Formula; Symmetry; System; Method; Remark; Result; measured
InCrO2; C2/m; +0.75% biaxial strain in the (010) plane; DFT-PBEsol; -; "electronic DOS in a window of about ±0.4 eV centered on the Fermi energy 0.342 states/eV per atom; max. atomic spin moment m_s 2.649 Bohr magnetons; ΔE vs. the undeformed cell 1.171 meV/atom; average of the two in-plane principal stresses (tension taken as positive) 2.049 GPa"; -
Al6 Co1 Cu3 Ni2; Pm; +1.5% biaxial strain in the (001) plane; DFT (r2SCAN); -; "electronic DOS in a window of about ±0.4 eV centered on the Fermi energy 0.273 states/eV per atom; spin polarization near the Fermi level -6.13 %; max. atomic spin moment m_s 0.849 Bohr magnetons"; -
Al1 Li2 Mn1 O4; Pmn21; -; DFT-PBEsol; -; "electronic DOS in a window of about ±0.4 eV centered on the Fermi energy 0.194 states/eV per atom; spin polarization near the Fermi level 100 %; max. atomic spin moment m_s 3.480 Bohr magnetons"; -
Si5Ge6C; Pm; at 6 GPa; DFT-PBEsol; -; electronic DOS in a window of about ±0.4 eV centered on the Fermi energy 0.088 states/eV per atom; -
Mo2 N4 V1 Zr1; P-1; -; r2SCAN+rVV10; doubtful: the cells may differ in a second way, such as a distortion that only some of them made, so their differences needn't come from the stated change; "electronic DOS in a window of about ±0.4 eV centered on the Fermi energy 0.363 states/eV per atom; energy relative to the P2/m ordering with 44% unlike pairs -19.75 meV/atom"; -
Hf1 Nb1 O6 Pb1 Sr1; P4/nmm; -; DFT-PBEsol; -; electronic DOS in a window of about ±0.4 eV centered on the Fermi energy 0.346 states/eV per atom; -
Zr3TaSe8; P-3m1; -; MS-B86bl; -; electronic DOS in a window of about ±0.4 eV centered on the Fermi energy 0.259 states/eV per atom; -
Au12Zn3Cu; Im-3m; +2.4% biaxial strain in the (001) plane; DFT (LDA); doubtful: the k-mesh, or the interpolation on it, may be too coarse; electronic DOS in a window of about ±0.4 eV centered on the Fermi energy 0.327 states/eV per atom; -
GeSi10C5; P3m1; at 8 GPa; hybrid DFT (HSE06); -; electronic DOS in a window of about ±0.4 eV centered on the Fermi energy 0.184 states/eV per atom; -
CrTa4NbGe6; P2/m; -; PBEsol+SOC; -; "electronic DOS in a window of about ±0.4 eV centered on the Fermi energy 0.655 states/eV per atom; max. atomic spin moment m_s 2.825 Bohr magnetons; magnitude of the largest atomic orbital magnetic moment 0.004 Bohr magnetons"; -
ordered Zr0.5Ti0.5MoS4; P-6m2; -; DFT (LDA); -; electronic DOS in a window of about ±0.4 eV centered on the Fermi energy 0.302 states/eV per atom; -
As1 Ni1 Zn1; Pmn21; -; revTPSS; -; electronic DOS in a window of about ±0.4 eV centered on the Fermi energy 0.415 states/eV per atom; -
Al7 Co1 Cu6; P2/m; -1.5% biaxial strain in the (001) plane; hybrid DFT (HSE06); doubtful: the k-mesh, or the interpolation on it, may be too coarse; electronic DOS in a window of about ±0.4 eV centered on the Fermi energy 0.180 states/eV per atom; -
ZnV2O4; I41/amd; -; BEEF-vdW; -; "electronic DOS in a window of about ±0.4 eV centered on the Fermi energy 0.592 states/eV per atom; max. atomic spin moment m_s 1.621 Bohr magnetons"; ordered moment 0.65 μB (for V, 1.8 K, neutron powder diffraction)
Ag2 Si1 Te3; Cm; +6.75% shear strain between [100] and [010]; hybrid DFT (HSE06); -; electronic DOS in a window of about ±0.4 eV centered on the Fermi energy 0.249 states/eV per atom; -
Cr1 N4 Ti1 W2; P3m1; -1.2% biaxial strain in the (0001) plane; DFT (r2SCAN); -; "electronic DOS in a window of about ±0.4 eV centered on the Fermi energy 0.501 states/eV per atom; ΔE vs. the undeformed cell 6.973 meV/atom; average of the two in-plane principal stresses (tension taken as positive) -9.725 GPa"; -